Computed values

With rev-vdW-DF2, we obtain for NbMo₄Co (F-43m, no. 216) (using the NbFe₄Co cell parameters) a computed band gap of 0.00 eV.
Calculations on SrTl2As2 (R-3m) with WC yield a density of states within about 0.2 eV of the Fermi level of 0.068 states/eV per atom.
With PBEsol, we obtain for MnIr₄CuGa₂ (P4/mmm, no. 123) a density of states within about 0.4 eV of the Fermi level of 0.624 states/eV per atom and a largest spin moment on one atom of 3.053 μB.
Calculations on UFeGa5 (P4/mmm) (+3% uniaxial strain along [110], other dimensions held) with PBEsol (remark: doubtful) yield a mean distance to the nearest neighbour of 2.612 Å, a shortest distance from Fe to its first shell of neighbours of 2.478 Å and a longest distance from Fe to its first shell of neighbours of 2.478 Å.
Calculations on ilmenite-type ZnSnO₃ (R-3, no. 148) (-1% axial strain in the [0001] direction) with LDA yield a hole mass (harmonic mean over directions) of 2.123 m_e.
With PET-OMat-S (machine-learned potential), we obtain for TaCoSi (Pnma, no. 62) a volume of 13.3 Å³ per atom.
Calculations on LaCuPb (P63mc) with PBEsol yield a density of states within about 0.2 eV of the Fermi level of 0.194 states/eV per atom.
Calculations on PdSiS (Pca2₁, no. 29) with MACE-MPA-0 (machine-learned potential) (remark: without LO-TO splitting) yield a top optical phonon of 336 cm⁻¹.
Calculations on CsAuO (I4/mmm, no. 139) with BEEF-vdW yield a volume of 29.1 Å³ per atom. In experiments on CsAuO (I4/mmm), the volume is 26.54 Å³/atom (diffraction).
With LDA, we obtain for NiAg (Pmma) (no spin) (remark: doubtful: it includes the strain energy of another functional's geometry) an energy relative to the ferromagnetic start of 2.27 meV per Ni atom.
Calculations on NiAgPd2In2 (P3m1) (+2% biaxial strain in the (11-20) plane) with r2SCAN yield a strain normal to the (11-20) plane of -1.880 %.
With r2SCANh, we obtain for thortveitite (Sc₂Si₂O₇) (pressurized to 5 GPa) a computed band gap of 6.12 eV.
With BEEF-vdW, we obtain for Y₄ZrN₅ (I4/m, no. 87) a volume of 14.1 Å³ per atom.
With r2SCAN, we obtain for BaSrCaFeO6 (I-4m2) a lattice constant a of 5.755 Å, a lattice constant c of 8.144 Å, a density of 5.133 g/cm³ and a mean distance to the nearest neighbour of 2.084 Å.
With r2SCAN+SOC, we obtain for LaGe (Cmcm, no. 63) a volume of 27.1 Å³ per atom.
Calculations on α-N (Pa-3) (-3.6% uniaxial strain along [110], other dimensions held) with rev-vdW-DF2 yield a mean distance to the nearest neighbour of 1.111 Å, a shortest distance from N to its first shell of neighbours of 1.111 Å and a longest distance from N to its first shell of neighbours of 1.111 Å.
With HSE06, we obtain for ScRu2 (Fd-3m) a bulk modulus of 211 GPa.
With rSCAN, we obtain for Ir3Ag4Cu (P2/m) a computed band gap of 0.00 eV.
With HSE06, we obtain for Hf₅C₄O (R-3m, no. 166) (-2% axial strain in the [11-20] direction) a computed band gap of 0.00 eV.
Calculations on Pt₇Pd₂ (P-62m, no. 189) with HSE06 yield an energy of formation of 0.09 eV per atom.
Calculations on TaSeS (R3m, no. 160) (R3m atomic arrangement with 30% mixed pairs) with r2SCAN+D3(BJ) yield a volume of 20.7 Å³ per atom.
With PBEsol, we obtain for Mg₃HfTi₂Ag₆ (Cmmm, no. 65) an energy of formation of -0.08 eV per atom.
Calculations on Ba3ZnN2O (P4/mmm) with B1WC yield a computed smallest direct gap of 1.372 eV.
Calculations on SnPt₂Se₆ (C2/m, no. 12) with rev-vdW-DF2 yield a computed band gap of 0.29 eV.